| Formula | Symmetry | System | experiment | Theory | Remark | Result |
|---|---|---|---|---|---|---|
| Sr1 Te1 | P6_3/mmc, hexagonal | - | Sr1 Te1 (Fm-3m): smallest direct gap = 3.6 eV (optical spectroscopy) | vdW-DF-cx | - | computed band-gap energy 1.99 eV |
| BaMg5P4 | P-3m1 | +0.75% uniaxial strain along [1-100] | - | PBEsol | - | wavenumber of the lowest-lying optical phonon at the Brillouin zone centre (negative if imaginary) 74.31 cm^-1; relative permittivity εr (electronic contribution, averaged over directions) 9.191; long-wavelength refractive index n∞ averaged over polarisation directions 3.032 |
| Be1 Os1 Si1 | I4mm, tetragonal | - | - | N12 | - | wavenumber of the lowest-lying optical phonon at the Brillouin zone centre (negative if imaginary) 278.7 cm^-1; relative permittivity εr (electronic contribution, averaged over directions) 15.63; long-wavelength refractive index n∞ averaged over polarisation directions 3.953 |
| Ni1 Pt2 Ta1 | I-4m2, tetragonal | - | - | r²SCAN | - | cell volume per atom 14.5 Å³ per atom |
| Li2ZrCl6 | R-3 | - | - | HSE06+D3 | - | computed band-gap energy 5.01 eV |
| PbSi3CGe3 | R3m | - | - | optB86b-vdW | - | electronic density of states near the Fermi level (within about 0.2 eV) 0.051 states/eV per atom |
| CdHgZn2S4 | Cm | - | - | HSE06 | - | lattice parameter a 14.76 Å; b 3.987 Å; c 6.962 Å; calculated density 5.228 g cm⁻³; average nearest-neighbor distance ⟨dNN⟩ 2.403 Å; ∠(a, c) of the conventional cell 117.5 ° |
| N1 Zr2 | R-3m, rhombohedral | - | - | PBEsol | without LO-TO splitting | highest phonon wavenumber at q = 0 (without LO–TO splitting) 543 cm^-1 |
| Hg1 Li2 Se2 | I4/mmm, tetragonal | - | - | r²SCAN | - | computed minimum direct band gap 1.025 eV |
| Bi1 Na3 Se4 | I-42m, tetragonal | - | - | SCAN | - | CBM effective mass 0.49 m_0 |
| Mg1 Pb4 S3 Se2 | I4mm, tetragonal | - | - | PET-MAD-S 1.6 (machine-learned potential) | - | cell volume per atom 26.4 Å³ per atom |
| Al2 As3 B4 Sb3 | P3m1, trigonal | - | - | LDA | doubtful | CBM effective mass 0.19 m_0 |